Simulation summary

| crystal | symmetry | case | functional | remark | result | expt. |
|---|---|---|---|---|---|---|
| rhombohedral PdCoOS | R3m, #160 | -2.4% uniaxial strain along [0001] | GGA-PBEsol | - | lattice parameter along the a axis 3.049 Å; cell length c 18.61 Å; mass density 7.093 g/cm3; mean nearest-neighbour distance 1.999 Å; minimum distance from O to its nearest neighbors 1.953 Å; longest O bond length in the first coordination shell 1.995 Å | - |
| orthorhombic Cu5AuSn2 | Amm2, #38 | - | GGA-PBE | - | electronic density of states near the Fermi level (within about 0.2 eV) 0.257 states/eV per atom | - |
| monoclinic LuScO3 | C2/m, #12 | - | MACE-MPA-0 (machine-learned potential) | - | Voigt–Reuss–Hill shear modulus 54.31 GPa; E_Hill 144.4 GPa | - |
| rhombohedral RuAg | R-3m, #166 | on the lattice of CoAg | LDA | - | electronic density of states near the Fermi level (within about 0.2 eV) 1.074 states/eV per atom; average vF 4.369 10⁵ m/s | - |
| Sn5Si3 | P-43m | - | GGA-PBE | without LO-TO splitting | highest-frequency Γ mode without LO–TO splitting 316 cm-1 | - |
| InGaS3 | R32 | - | r²SCAN | - | single-crystal elastic constant C13 53.96 GPa; single-crystal elastic constant C33 141.4 GPa; single-crystal elastic constant C44 22.09 GPa; ν (Hill average) 0.350; polycrystalline P-wave velocity 5.283 km s⁻¹; transverse elastic wave velocity in the polycrystal 2.539 km s⁻¹ | - |
| B2 CoAl | - | - | GGA-PBEsol | - | lattice parameter along the a axis 2.823 Å; mass density 6.344 g/cm3; mean nearest-neighbour distance 2.444 Å | a = 2.86 Å, density = 6.14 g/cm³ (B2, from lattice parameters) |
| tetragonal ordered Sc0.5Al0.5N | P4/mmm, #123 | +2% uniaxial strain along [100] | RPBE | without LO-TO splitting | highest-frequency Γ mode without LO–TO splitting 611 cm-1 | - |